SmPt2Si2 (P4/nmm) by r2SCAN meta-GGA -> root-mean-square Fermi velocity 5.80 10⁵ m/s
Cs3CoF6 (Fm-3m) by HSE06 hybrid DFT -> theoretical band gap 5.49 eV
TaH2 (Fm-3m) by r2SCAN meta-GGA -> bulk modulus 209 GPa
KZnSb (P6_3/mmc) by G0W0 from r²SCAN (with r²SCAN's spin-orbit coupling added) -> theoretical least direct gap by G0W0 with spin-orbit coupling 1.30 eV, theoretical excess of the least direct gap over the band gap by G0W0 with spin-orbit coupling 0.00 eV
Sc2Pt3Si2 (Pbam), wavelength: 633, thickness: 10 by r²SCAN, for the best-conducting or the mean polarisation -> energy of the lowest plasmon for the best-conducting or the mean polarisation 19.29 eV, photon energy at which transitions between bands give an ε2 of 1 for the best-conducting or the mean polarisation 0.71 eV
LiMgSb (F-43m) by r²SCAN+rVV10, harmonic -> root-mean-square displacement of Sb along one axis at 298 K by r2SCAN with dispersion forces 0.0965 Å
Rb2AgTaS4 (Fddd) by r²SCAN+rVV10 -> theoretical band gap 2.82 eV
β-K2CO3 (C2/c) by a fit to the RPA's screening (on r²SCAN's bands) -> inverse range of the screening 1.40 Å⁻¹
RbSrAs (P4/nmm) by r2SCAN meta-GGA -> density 3.46 g/cm³, energy above competing phases 13 meV/atom, cohesive energy 2.77 eV/atom
KNaTe (P63/mmc) by r²SCAN, of the electrons alone, at long wavelengths -> birefringence 0.046, refractive index 2.041
Tl2CdSnSe4 (I-42m), start: r²SCAN by G0W0 from r²SCAN -> least direct gap by G0W0 from r2SCAN 1.54 eV, excess of the least direct gap over the band gap by G0W0 from r2SCAN 0.00 eV [measured: band gap = 1.39 eV (optical)]
Ca2SbI (R-3m), gap: own, wavelength: 589, thickness: 500 by r²SCAN+rVV10 with independent particles and r²SCAN+rVV10's gap, where absorption reaches 1 per μm (remark: by direct transitions alone, 0.45 eV above the indirect gap) -> photon energy at which absorption reaches 1 per μm 1.84 eV
elpasolite Cs2KAlF6 (Fm-3m) by r²SCAN, of the electrons alone, at long wavelengths -> refractive index 1.480, birefringence 0.000
trirutile lithium hexafluorotitanate by r2SCAN meta-GGA -> electronic permittivity 2.39
HgBeTe2 (I-42d) by r²SCAN, of the electrons alone -> refractive index 3.085, birefringence 0.164
half-Heusler lithium zinc antimonide, temperature: 300 by Boltzmann equation in PET-MAD (on a structure that the potential relaxed and DFT didn't) -> mean lattice thermal conductivity at 300 K by the Boltzmann equation in a learned potential 6.60 W/(m K), lattice thermal conductivity in its best direction at 300 K by the Boltzmann equation in a learned potential 6.60 W/(m K), lattice thermal conductivity in its worst direction at 300 K by the Boltzmann equation in a learned potential 6.60 W/(m K), ratio of the best direction's lattice thermal conductivity to the worst's at 300 K by the Boltzmann equation in a learned potential 1.00, mean lattice thermal conductivity with one isotope of each element at 300 K by the Boltzmann equation in a learned potential 6.70 W/(m K), mean width of the phonons, as a share of their frequency, at 300 K by the Boltzmann equation in a learned potential 1.4 %
BaZnIn3 (I4mm) by anisotropic Eliashberg theory in r²SCAN -> superconducting temperature by anisotropic Eliashberg theory in r2SCAN 0.3 K
KCaP (P4/nmm) by r2SCAN meta-GGA -> theoretical band gap 2.19 eV
MgHg3Te4 (P-43m) by r²SCAN+rVV10 -> density 6.86 g/cm³, energy above competing phases 13 meV/atom, cohesive energy 2.12 eV/atom
cubic potassium hexafluorosilicate (Fm-3m) by HSE06 hybrid DFT -> theoretical band gap 10.14 eV [measured: optical gap = 9.6 eV (powder, 7.3 K, exciton peak in synchrotron VUV luminescence excitation spectrum)]
Na4BeAs2 (R-3m) by r²SCAN+rVV10 -> density 2.41 g/cm³, energy above competing phases 25 meV/atom, cohesive energy 2.59 eV/atom
KCu2TaSe4 (Ama2) by r²SCAN+rVV10 -> energy of formation -0.83 eV per atom
YCuSe2 (P3m1), element: Cu by PBEsol, harmonic -> lowest optical phonon at Γ (negative if imaginary) by PBEsol 83 cm⁻¹, highest phonon at Γ without the LO shift by PBEsol 223 cm⁻¹, lowest phonon among the waves that double the cell (negative if imaginary) by PBEsol 33 cm⁻¹, most imaginary phonon (negative, or 0 if there is none) by PBEsol 0 cm⁻¹, top of the phonon spectrum by PBEsol 248 cm⁻¹, mean phonon frequency by PBEsol 141 cm⁻¹
Hf2TlC MAX phase by DFT (PBEsol) -> ratio of the highest to the lowest resistivity by direction 5.90, phonon-limited resistivity at 300 K along the best direction 8.31 μΩ cm, resistivity at 300 K of a square wire 8 nm wide 18.9 μΩ cm, Drude lifetime of the electrons at 300 K 25.6 fs, plasma energy in PBEsol 4.08 eV, phonon-limited resistivity at 77 K by Ziman's formula 1.87 μΩ cm